Within r2SCAN+U+rVV10, monoclinic Cl8 Fe2 Ni1 Tl1 (space group Cm, #8) is found to have a calculated direct band gap of 0.98 eV and a calculated band gap with SOC of 0.96 eV.
monoclinic As3 Ca2 (space group P2/c, #13) was studied in r2SCAN meta-GGA, where its calculated direct band gap equals 0.66 eV.
monoclinic Li2 P2 Se6 (space group C2/m, #12) was studied in r2SCAN meta-GGA, where its calculated direct band gap equals 1.59 eV.
Within HSE06 hybrid DFT, C8H20I4N2Pb (space group P21/c) is found to have a calculated direct band gap of 2.71 eV, a calculated band gap with SOC of 1.77 eV and a calculated SOC-corrected minimum direct gap of 1.77 eV.
N2H3I3 (space group P21/m) was studied in HSE06 hybrid DFT, where its calculated direct band gap equals 1.73 eV, its calculated band gap with SOC equals 1.45 eV and its calculated SOC-corrected minimum direct gap equals 1.76 eV.
Within HSE06 hybrid DFT, triclinic C8H8O4Zn (space group P-1, #2) is found to have a calculated direct band gap of 5.64 eV and a calculated band gap with SOC of 5.64 eV.
When LaSe2 (P21/c) is measured, the band gap is 1.06 eV (film, optical transmission). Within HSE06 hybrid DFT, LaSe2 (space group P21/c) is found to have a calculated direct band gap of 1.24 eV and a calculated band gap with SOC of 0.66 eV.
Within HSE06 hybrid DFT, tetragonal Br4 Ca1 Cs1 K1 (space group I4mm, #107) is found to have a calculated direct band gap of 5.52 eV and a calculated band gap with SOC of 5.31 eV.
Mn(NH3)2F2 (space group C2/m) was studied in HSE06 hybrid DFT, where its calculated direct band gap equals 4.89 eV.
monoclinic Cs2 S1 Se2 V1 (space group C2/m, #12) was studied in HSE06 hybrid DFT, where its calculated direct band gap equals 2.17 eV and its calculated band gap with SOC equals 2.05 eV.
MnSiF6 (space group P21/c) was studied in HSE06 hybrid DFT, where its calculated direct band gap equals 6.83 eV.
cubic Cs2 F6 Ga1 Tl1 (space group Fm-3m, #225) was studied in HSE06 hybrid DFT, where its calculated direct band gap equals 6.63 eV, its calculated band gap with SOC equals 5.75 eV and its calculated SOC-corrected minimum direct gap equals 6.20 eV.
Within HSE06 hybrid DFT, rhombohedral Br3 I1 Sr2 (space group R-3m, #166) is found to have a calculated direct band gap of 5.09 eV, a calculated band gap with SOC of 4.90 eV and a calculated SOC-corrected minimum direct gap of 4.90 eV.
C24H22N8O8Zn (space group P-1) was studied in r2SCAN+rVV10, where its calculated direct band gap equals 2.53 eV.
TlPdCl6 (space group C2/m) was studied in r2SCAN+rVV10, where its calculated direct band gap equals 0.52 eV and its calculated band gap with SOC equals 0.51 eV.
Within HSE06 hybrid DFT, RbCuCrCl6 (space group C2) is found to have a calculated direct band gap of 2.88 eV.
Within HSE06 hybrid DFT, monoclinic C14H14Cl2N4Zn (space group P2_1, #4) is found to have a calculated direct band gap of 5.29 eV and a calculated band gap with SOC of 5.27 eV.
Within HSE06 hybrid DFT, monoclinic Ag1 Lu1 O8 S2 (space group P2_1/m, #11) is found to have a calculated direct band gap of 5.67 eV and a calculated band gap with SOC of 5.03 eV.
orthorhombic Eu1 I3 K1 (space group Cmcm, #63) was studied in HSE06 hybrid DFT, where its calculated direct band gap equals 3.12 eV and its calculated band gap with SOC equals 2.83 eV.
Within HSE06 hybrid DFT, LuV2O6 (space group P-1) is found to have a calculated direct band gap of 2.61 eV.
triclinic C6H6CdN4 (space group P-1, #2) was studied in HSE06 hybrid DFT, where its calculated direct band gap equals 5.65 eV and its calculated band gap with SOC equals 5.65 eV.
Within GW (G₀W₀@r2SCAN), trigonal Ca2 O3 V1 (space group P-3m1, #164) is found to have a calculated direct band gap of 3.03 eV, a calculated band gap with SOC of 3.01 eV, a quasi-particle pole strength at the valence band top of 0.68 and a Z_CBM of 0.77.
rhombohedral F6 V1 W1 (space group R-3, #148) was studied in HSE06 hybrid DFT, where its calculated direct band gap equals 1.37 eV.
trigonal Cl6 Li1 Na1 Pu1 (space group P-31c, #163) was studied in HSE06 hybrid DFT, where its calculated direct band gap equals 2.78 eV.
orthorhombic Cl1 O3 Se1 Tb1 (space group Pnma, #62) was studied in HSE06 hybrid DFT (remark: 4f levels left out), where its calculated direct band gap equals 6.12 eV.
Within HSE06 hybrid DFT, monoclinic barium hafnium sulfide (space group C2/m, #12) is found to have a calculated direct band gap of 1.14 eV, a calculated band gap with SOC of 1.07 eV and a calculated SOC-corrected minimum direct gap of 1.07 eV.
Within HSE06 hybrid DFT, orthorhombic Ag1 Ga1 La2 Te5 (space group Cmc2_1, #36) is found to have a calculated direct band gap of 1.03 eV, a calculated band gap with SOC of 0.82 eV and a calculated SOC-corrected minimum direct gap of 0.92 eV.
KEuBr3 (space group Cmcm) was studied in HSE06 hybrid DFT, where its calculated direct band gap equals 3.22 eV.
orthorhombic Cs1 Sc1 Se1 Te2 Zn1 (space group Cmcm, #63) was studied in HSE06 hybrid DFT, where its calculated direct band gap equals 1.82 eV, its calculated band gap with SOC equals 1.63 eV and its calculated SOC-corrected minimum direct gap equals 1.63 eV.
rhombohedral F3 Li1 V1 (space group R3c, #161) was studied in HSE06 hybrid DFT, where its calculated direct band gap equals 3.77 eV.
SnH2F2 (space group P21) was studied in HSE06 hybrid DFT, where its calculated direct band gap equals 5.14 eV, its calculated band gap with SOC equals 4.68 eV and its calculated SOC-corrected minimum direct gap equals 5.06 eV.
Within HSE06 hybrid DFT, hexagonal B4 Na3 O12 Y3 (space group P6_3mc, #186) is found to have a calculated direct band gap of 4.66 eV and a calculated band gap with SOC of 4.66 eV.